Computed values

compound & symmetry & case & method & atomic volume [Å³/atom] & lab value \\
\hline
orthorhombic Cu3O2S2Sr & No. 38 & - & GGA-PBEsol & 17.0 & - \\
orthorhombic Au5Fe & No. 65 & - & PET-OMat-S (machine-learned potential) & 17.2 & - \\
trigonal C4CrSi2W & No. 156 & - & GGA-PBEsol & 10.9 & - \\
tetragonal AgAl4Si & No. 123 & - & HSE & 18.3 & - \\
monoclinic BaNbO8P2 & No. 12 & uniaxial strain ∥ [100]: +2.25% & GGA-PBEsol & 14.7 & - \\
cubic RuTa2W & No. 216 & - & HSE & 16.0 & - \\
Co2CuSi2 & P4/mbm & - & r²SCAN & 11.0 & - \\
AuGeAs2 & C2/m & +2% biaxial strain in the (100) plane & r²SCAN+SOC & 20.8 & - \\
SnPt3S6Se2 & P3m1 & - & MACE-MPA-0+D3(BJ) (machine-learned potential) & 20.2 & - \\
hexagonal Rh3W & No. 194 & - & GGA-PBEsol & 13.9 & volume 14.00 Å³/atom (diffraction) \\
monoclinic ordered In0.75Ga0.25N & No. 8 & - & PET-OMAD-S (machine-learned potential) & 14.4 & - \\
Co4ZrTaSi4 & Cmmm & - & r²SCAN+SOC & 12.8 & - \\
tetragonal BaCdGa3 & No. 119 & - & AM05 & 23.0 & - \\
NiCo2SiGe & P-6m2 & at 12 GPa & r²SCAN & 11.4 & - \\
tetragonal AsVZr & No. 139 & - & r²SCAN+D3(BJ)-ATM & 16.5 & - \\
monoclinic Br2GeI & No. 12 & - & r²SCAN+D3(BJ) & 38.3 & - \\